First-principles data

Calculations on the (11$\bar{2}$0) facet of rhombohedral GaTaC$_{2}$ (gallium tantalum carbide) (space group R3m) (8.6 Å thick) with PET-MAD-S 1.6 (machine-learned potential) yield an E$_{surf}$ of 2.07 J/m^2. Experimentally, Al2O3 (phase not stated) has a mean surface energy of 0.905 J/m² (polycrystal). With PBE+D3(BJ), we obtain for the (11$\bar{2}$0) facet of rhombohedral aluminum oxide (space group R$\bar{3}$) (9.7 Å thick) (remark: doubtful: it includes the strain energy of another functional's geometry) an E$_{surf}$ of 2.07 J/m^2. Calculations on tetragonal Ca$_{2}$CrMoO$_{8}$ (calcium chromium molybdenum oxide) (space group I$\bar{4}$m2) with r²SCAN (remark: doubtful) yield a volume per atom of 14.4 Å³/atom. With HSE06, we obtain for the (100) facet of tetragonal Li$_{2}$MgZrO$_{4}$ (lithium magnesium zirconium oxide) (space group I$\bar{4}$m2) (8.4 Å thick) a conduction band minimum below the vacuum level of 1.07 eV. Calculations on the (101) facet of tetragonal europium iron arsenide (space group I4/mmm) (7.4 Å thick) with PBEsol yield an E$_{surf}$ of 1.52 J/m^2. With PBE+D3(BJ), we obtain for a two-dimensional crystal of monoclinic ordered Hf$_{0.5}$Zr$_{0.25}$Ti$_{0.25}$S$_{2}$ (space group P2/m) (2-layer-thick film) (remark: doubtful) an electron effective mass of 0.53 m_0. When PbI2 (R-3m) is measured, the band gap is 2.98 eV (film, 1 layer, scanning tunnelling spectroscopy). With HSE06@PBE, we obtain for a two-dimensional crystal of 6H-lead(II) iodide (space group P3m1) (2-layer-thick film) a calculated bandgap of 3.08 eV. Calculations on $\mathrm{Va_{Si}}^{0}$ (site 1 of 3) in monoclinic ordered Ge$_{1.5}$Si$_{1.5}$N$_{4}$ (space group Pm) (calculated in a cell of 28 atoms) with PBEsol yield a total magnetic moment per cell of 4 Bohr magnetons and a largest on-site spin moment of 0.591 Bohr magnetons. Calculations on the (11$\bar{2}$0) facet of hexagonal Nb$_{2}$BP (space group P6$_{3}$/mmc) (6.7 Å thick) with PBE yield a D(E) averaged from about 0.2 eV below to about 0.2 eV above E$_{F}$ of 0.601 states/eV per atom. Experiment gives the (110) surface of AlSb (F-43m) an electron affinity of 3.6 eV (single crystal, (110) face, 300 K). Calculations on the (110) facet of cubic aluminum antimonide (17.4 Å thick) with HSE06@PBE yield a conduction band minimum below the vacuum level of 3.92 eV. Calculations on the (100) surface of TaV (space group Cmmm) (6.4 Å film) with LDA yield a D(E) averaged from about 0.2 eV below to about 0.2 eV above E$_{F}$ of 1.674 states/eV per atom. With rVV10, we obtain for monoclinic MnZnCl$_{4}$ (manganese zinc chloride) (space group C2/m) a ΔE$_{f}$ of -1.25 eV per atom.